Calculated properties

Formula  Space group  System  Method  Remark  Result  lab value
YBO2Se  Cmc21  S substituting for O (next to 2 B), 1 in 12  DFT (LDA)  -  calculated widest gap near the Fermi level 2.178 eV; calculated gap between filled and empty levels 2.178 eV  undoped YBO2Se (Cmc21): band gap 3.45 eV (optical)
Ga5P4Sb  Cm, #8  -  SevenNet-0 (machine-learned potential)  -  elastic Debye temperature 294.8 K  -
Ca2YAg  P4mm  neutral Ag vacancy, 32-atom cell, from the pure elements  DFT-PBEsol  -  formation energy 1.3 eV  -
Ca3EuBi2Sb4  Cm, #8  -  DFT-r2SCAN  -  net magnetic moment 0.7 μB per atom  -
CaOCl  -  freestanding sheet  MS0  -  ionization potential 7.6 eV  -
WO3  P-421m, #113  -  DFT-r2SCAN  -  lattice constant a 7.599 Å; lattice constant c 3.884 Å  -
Na2FeSe2  Ibam, #72  -  DFT-HSE06  not the ground state  lattice constant a 6.747 Å; lattice constant b 12.00 Å; lattice constant c 5.758 Å  -
Ca2Mg3Zn  P63/mmc, #194  neutral nitrogen at an interstitial site, 36-atom cell  SG4  -  density of states within about 0.4 eV of the Fermi level 0.577 states/eV per atom  -
Zr2CuSi4  Cmcm, #63  -  DFT-r2SCAN  -  lattice constant a 3.690 Å; lattice constant b 33.03 Å; lattice constant c 3.675 Å  -
Ca4IrPt  C2/c, #15  (001) surface, 10.5 Å film  DFT-PBEsol  -  work function 2.8 eV  -
Ba2SrCaP2O  Immm  -  B3PW91  -  calculated band gap 1.6 eV  -
InTaO4  I41md  neutral O vacancy (next to 2 In and 1 Ta), 24-atom cell  RS-DDH  -  calculated widest gap near the Fermi level 2.913 eV; calculated gap between filled and empty levels 2.913 eV  -
Sc6Ir5  Immm  -  AM05  -  density of states within about 0.4 eV of the Fermi level 0.424 states/eV per atom  -
CrPdAs  Pnma, #62  (010) surface, 7.5 Å film  DFT (LDA)  -  density of states within about 0.2 eV of the Fermi level 0.555 states/eV per atom; spin polarisation near the Fermi level 45.34 %; largest spin moment on one atom 3.217 μB  -
FrCsMn2Br6  P-6m2, #187  -  LDA+U+SOC  not the ground state  largest spin moment on one atom 4.568 μB; largest orbital moment on one atom, in size 0.008 μB  -
TiTa2Nb5C4  P3m1, #156  manganese at the titanium position, 1 in 4  DFT-PBEsol  -  substitution energy 1.2 eV  -